Computed values

Compound	Space group	lab value	Method	ΔH_f [eV/atom]
bixbyite lutetium(III) oxide	-	formation enthalpy = -449.8 kcal/mol (298 K)	rev-vdW-DF2	-3.71
fergusonite samarium niobate	-	-	B3LYP	-3.46
B2 cesium chloride	-	formation enthalpy = -442.8 kJ/mol (298 K)	vdW-DF-cx	-2.16
D022 Ni3V	-	-	optB88-vdW	-0.26
wadeite-type potassium tetrasilicate	-	K2Si4O9 (triclinic, P-1): formation enthalpy = -4315.8 kJ/mol (298 K)	BEEF-vdW	-2.62
V4AlS8	#216	-	HSE06 hybrid DFT	-1.28
double perovskite barium nickel tungstate	-	-	r2SCAN+D3	-2.66
BaSO4	Pnma	formation enthalpy = -1465 kJ/mol (298.15 K)	DFT-LDA	-2.61
Pd3Li2B	#212	-	vdW-DF3-opt2	-0.45
half-Heusler LiCdP	F-43m	-	vdW-DF2	-0.50
defect chalcopyrite HgIn2Te4	I-4	-	RPBE	-0.29
half-Heusler SnPtMn	-	-	r2SCAN+rVV10	-0.54
A15-type V3Ge	-	formation enthalpy = -141.2 kJ/mol, or -0.3659 eV/atom (cubic, 298 K)	r2SCAN meta-GGA	-0.38
Mg2Si (magnesium silicide)	#225	formation enthalpy = -67 kJ/mol	optB88-vdW	-0.21
Nb2Mn4O9	#165	-	DFT (PBEsol)	-1.98
A15 IrTi3	-	-	rVV10	-0.56
Pd2ZrSn	Fm-3m	-	r2SCAN meta-GGA	-0.75
hafnium tin carbide MAX phase	#194	-	vdW-DF2	-0.55
olivine-type Cd2GeO4	Pnma	-	HSEsol	-1.47
Ti5Ge3	#193	formation enthalpy = -558.4 kJ/mol (powder, 298 K, Knudsen effusion mass spectrometry)	HSEsol	-0.81
C15 Co2Sc	-	formation enthalpy = -97.5 kJ/mol (give or take 0.022, by direct synthesis calorimetry)	PET-OMATPES (a learned potential that was trained on r2SCAN), at its own relaxed structure and not DFT's	-0.28
Heusler GaMnRu2	-	-	AM05	-0.23
Bi2Cs3I6Cl3	#164	-	DFT (PBE)	-1.16
NaBH4 (sodium tetrahydroborate)	#137	NaBH4 (Fm-3m): formation enthalpy = -43.82 kcal/mol (298 K)	rVV10	-0.38